Computed values

| Crystal | Space group | Case | Method | Formation energy [eV/atom] | experiment |
|---|---|---|---|---|---|
| NiAs-type titanium monotelluride | - | - | GGA-PBEsol | -0.7 | - |
| rhombohedral K$_{2}$NaCu$_{3}$P$_{2}$ | R3m | - | HSEsol | -0.4 | - |
| cubic In$_{2}$HfBr$_{6}$ | Fm-3m | - | r2SCAN+rVV10 | -1.2 | - |
| orthorhombic LiLaS$_{2}$ | Pnma | - | r²SCAN | -2.2 | - |
| tetragonal LaSbAs | P4/nmm | - | GGA-PBE | -0.9 | - |
| TlNpO3 | P4/mbm | - | r²SCAN | -2.6 | - |
| Nb2CP | P63/mmc | - | r²SCAN | -0.9 | - |
| BaHgF4 | I41/amd | - | r2SCAN+rVV10 | -2.9 | - |
| monoclinic ordered NiGe$_{0.5}$Si$_{0.5}$ | P2$_{1}$/m | - | r²SCAN | -0.4 | - |
| cubic Mn$_{3}$VO$_{6}$ | Ia-3 | - | r2SCAN+U | -2.2 | - |
| monoclinic Sc$_{5}$NiSi$_{4}$ | C2/c | - | GGA-PBE | -0.8 | - |
| monoclinic hafnium oxide | - | - | r²SCAN | -3.8 | formation enthalpy -1144.7 kJ/mol (monoclinic, 298 K) |
| Hf3Pd4Sn4 | P-43m | - | r²SCAN | -0.5 | - |
| rhombohedral Cs$_{3}$V$_{4}$F$_{12}$ | R3m | - | r2SCAN+U | -3.1 | - |
| trigonal NaNiInF$_{6}$ | P-31c | - | r2SCAN+U | -2.7 | - |
| cotunnite (lead chloride) | Pnma | - | r²SCAN | -1.4 | formation enthalpy -359 kJ/mol (orthorhombic) |
| hexagonal Ca$_{2}$Ir$_{3}$Al | P6$_{3}$/mmc | - | r²SCAN | -0.6 | - |
| monoclinic NbSe$_{2}$F$_{2}$ | C2/m | - | vdW-DF-cx | -1.7 | - |
| trigonal MnSi$_{2}$B$_{2}$O$_{8}$ | P-3 | - | r2SCAN+U | -2.8 | - |
| cubic RbI$_{3}$ (rubidium triiodide) | Pa-3 | - | r2SCAN+rVV10 | -0.9 | RbI3 (orthorhombic, Pnma): formation enthalpy -345 kJ/mol |
| hexagonal sodium yttrium fluoride | P-6 | - | r²SCAN | -4.0 | NaYF4 (alloy, P-6): formation enthalpy -2311 kJ/mol (298 K, oxide melt solution calorimetry) |
| tetragonal Ba$_{3}$Fe$_{2}$F$_{10}$ | I4/mmm | - | r²SCAN | -3.5 | - |
| monoclinic Rb$_{2}$AgInBr$_{6}$ | P2$_{1}$/c | - | r2SCAN+rVV10 | -1.3 | - |
| tetragonal Mn$_{2}$SbO$_{6}$ | P4$_{2}$/mnm | - | GGA-PBE | -1.5 | - |
| KZnAs | P63/mmc | - | HSEsol | -0.5 | - |
| orthorhombic Cs$_{4}$PbSBr$_{4}$ | Pmm2 | - | r2SCAN+rVV10 | -1.7 | - |
| orthorhombic Ba$_{3}$GeCl$_{2}$ | Immm | NSP calculation | HSEsol | -1.7 | - |
| cubic Ag$_{7}$O$_{8}$ | Fm-3m | - | r²SCAN | -0.1 | - |
| orthorhombic Cs$_{2}$CoO$_{3}$ | Cmcm | - | GGA-PBE | -1.2 | - |
| tetragonal LiMn$_{2}$N$_{2}$ | I4/mmm | - | r²SCAN | -0.6 | - |
| orthorhombic Be$_{3}$PN | Imma | - | r²SCAN | -0.4 | - |
| ScNbRh2 | Fm-3m | - | GGA-PBE | -0.6 | - |